* orthorhombic Cs2Li4BiSb [No. 25]: DFT (PBEsol) average volume per atom 31.6 Å³ per atom
* trigonal BaSrPd2Ga2 [No. 164]: DFT (PBEsol) (remark: doubtful) ħω_p,c 2.971 eV
* orthorhombic V5Ga [No. 65]: HSE06 hybrid DFT average volume per atom 13.3 Å³ per atom
* monoclinic Ta4Mo [No. 12]: optB86b-vdW average volume per atom 17.4 Å³ per atom
* rhombohedral BaIr2Cd [No. 166]: r2SCAN meta-GGA wavenumber of the lowest-lying optical phonon at the Brillouin zone centre (negative if imaginary) 38.86 cm-1
* L10 VIr [P4/mmm]: HSE06 hybrid DFT density of states within about 0.2 eV of the Fermi energy 0.758 states/eV per atom, Fermi velocity averaged over the Fermi surface 5.910 10⁵ m/s
* rhombohedral Gd2B [No. 166]: SevenNet-l3i5 (machine-learned potential) average volume per atom 25.2 Å³ per atom
* fluorite-type SrCl2 [Fm-3m]: DFT-LDA average volume per atom 26.2 Å³ per atom [experimental value: volume 28.30 Å³/atom (diffraction)]
* tetragonal HgBe4S5 [No. 119], uniaxial [110] strain of -2%: r2SCAN meta-GGA wavenumber of the lowest-lying optical phonon at the Brillouin zone centre (negative if imaginary) 23.73 cm-1, average ε∞ 5.686, orientationally averaged refractive index in the long-wavelength limit 2.385
* tetragonal LiZnSbO4 [No. 82]: DFT (PBEsol) compression modulus 45 GPa
* tetragonal Zr3AgZn2 [No. 123], biaxially strained by -0.8% in the (001) plane: HSE06 hybrid DFT density of states within about 0.2 eV of the Fermi energy 0.469 states/eV per atom, energy difference ΔE with respect to the unstrained lattice 0.545 meV atom⁻¹, mean in-plane normal stress in the tension-positive convention -0.749 GPa
* monoclinic NaAgGa2S2Te2 [No. 5]: DFT (PBEsol) (remark: doubtful) static dielectric constant 11.5